First-principles data

DD-RSH-CAM gives α-N (Pa-3) a theoretical band gap of 14.99 eV. In the lab, N2 (Pa-3) shows an optical gap of 8.5 eV (film, 6 K, VUV absorption).
r2SCANh predicts that NaMg2InSe4 (Ama2) has a theoretical band gap of 2.10 eV.